Simulation summary

Calculations on HfSnO4 (I-4m2) with PET-OMAD-S (machine-learned potential) yield an average lattice thermal conductivity at 300 K of 16.86 W/m·K, a lattice thermal conductivity κ⊥ (normal to c) at 300 K of 20.41 W/m·K, a c-axis phonon thermal conductivity κph at T = 300 K of 9.766 W/m·K and a lattice thermal conductivity (κxx + κyy + κzz)/3 at 300 K with one isotope per element of 17.05 W/m·K.
With PET-OMat-S (machine-learned potential), we obtain for chalcopyrite beryllium silicon nitride (I4̄2d, No. 122) (at 10 GPa) an average lattice thermal conductivity at 300 K of 204.6 W/m·K, a lattice thermal conductivity κ⊥ (normal to c) at 300 K of 196.9 W/m·K, a c-axis phonon thermal conductivity κph at T = 300 K of 220.1 W/m·K and a lattice thermal conductivity (κxx + κyy + κzz)/3 at 300 K with one isotope per element of 215.3 W/m·K.
Calculations on 3R-silver gallium oxide with PBEsol yield an average lattice thermal conductivity at 300 K of 23.26 W/m·K, a lattice thermal conductivity κ⊥ (normal to c) at 300 K of 19.55 W/m·K, a c-axis phonon thermal conductivity κph at T = 300 K of 30.66 W/m·K and a lattice thermal conductivity (κxx + κyy + κzz)/3 at 300 K with one isotope per element of 23.58 W/m·K.
Calculations on zircon-type scandium vanadate with PET-MAD-S 1.6 (machine-learned potential) yield an average lattice thermal conductivity at 300 K of 4.385 W/m·K, a lattice thermal conductivity κ⊥ (normal to c) at 300 K of 4.229 W/m·K, a c-axis phonon thermal conductivity κph at T = 300 K of 4.696 W/m·K and a lattice thermal conductivity (κxx + κyy + κzz)/3 at 300 K with one isotope per element of 4.390 W/m·K.
Calculations on chalcopyrite MgSiP2 (I-42d) with PBEsol yield an average lattice thermal conductivity at 300 K of 17.63 W/m·K, a lattice thermal conductivity κ⊥ (normal to c) at 300 K of 18.11 W/m·K, a c-axis phonon thermal conductivity κph at T = 300 K of 16.67 W/m·K and a lattice thermal conductivity (κxx + κyy + κzz)/3 at 300 K with one isotope per element of 17.98 W/m·K.
With PBEsol, we obtain for ordered Al₀.₁₂₅Ga₀.₈₇₅N (P3m1, No. 156) an average lattice thermal conductivity at 300 K of 128.5 W/m·K, a lattice thermal conductivity κ⊥ (normal to c) at 300 K of 127.2 W/m·K, a c-axis phonon thermal conductivity κph at T = 300 K of 131.1 W/m·K and a lattice thermal conductivity (κxx + κyy + κzz)/3 at 300 K with one isotope per element of 138.7 W/m·K.
Calculations on In2Ga2AsP3 (Pmm2) with PET-OMat-S (machine-learned potential) yield an average lattice thermal conductivity at 300 K of 23.04 W/m·K and a lattice thermal conductivity (κxx + κyy + κzz)/3 at 300 K with one isotope per element of 23.34 W/m·K.
With PET-OMat-S (machine-learned potential), we obtain for ordered SrSe₀.₅S₀.₅ (P4/mmm, No. 123) an average lattice thermal conductivity at 300 K of 6.560 W/m·K, a lattice thermal conductivity κ⊥ (normal to c) at 300 K of 6.765 W/m·K, a c-axis phonon thermal conductivity κph at T = 300 K of 6.149 W/m·K and a lattice thermal conductivity (κxx + κyy + κzz)/3 at 300 K with one isotope per element of 6.657 W/m·K.
Calculations on NbAsO₅ (niobium oxide arsenate) (P4/n, No. 85) with PBEsol (remark: doubtful: two programs disagree under PBEsol) yield an average lattice thermal conductivity at 300 K of 8.216 W/m·K, a lattice thermal conductivity κ⊥ (normal to c) at 300 K of 9.500 W/m·K and a lattice thermal conductivity (κxx + κyy + κzz)/3 at 300 K with one isotope per element of 8.223 W/m·K.
In experiments on unstrained CdF2 (Fm-3m), the thermal conductivity is 4.3 W/(m K) (300 K) and the thermal conductivity is 4.4 W/(m K) (300 K, steady-state longitudinal heat flow). Calculations on fluorite cadmium(II) fluoride (-2.25% [111] uniaxial strain) with r²SCAN (remark: doubtful: two programs disagree under PBEsol) yield an average lattice thermal conductivity at 300 K of 5.250 W/m·K, a lattice thermal conductivity κ⊥ (normal to c) at 300 K of 5.019 W/m·K, a c-axis phonon thermal conductivity κph at T = 300 K of 5.711 W/m·K and a lattice thermal conductivity (κxx + κyy + κzz)/3 at 300 K with one isotope per element of 5.270 W/m·K.
Calculations on AgAlO₂ (silver aluminum oxide) (P6₃/mmc, No. 194) (+1.5% [11̄00] uniaxial strain) with PET-OMAD-S+D3(BJ) (machine-learned potential) yield an average lattice thermal conductivity at 300 K of 43.35 W/m·K, a lattice thermal conductivity κ⊥ (normal to c) at 300 K of 46.84 W/m·K, a c-axis phonon thermal conductivity κph at T = 300 K of 36.38 W/m·K and a lattice thermal conductivity (κxx + κyy + κzz)/3 at 300 K with one isotope per element of 43.90 W/m·K.
Calculations on GaAlP2 (I-42d) with PET-OMat-S (machine-learned potential) yield an average lattice thermal conductivity at 300 K of 38.31 W/m·K, a lattice thermal conductivity κ⊥ (normal to c) at 300 K of 39.06 W/m·K, a c-axis phonon thermal conductivity κph at T = 300 K of 36.82 W/m·K and a lattice thermal conductivity (κxx + κyy + κzz)/3 at 300 K with one isotope per element of 39.02 W/m·K.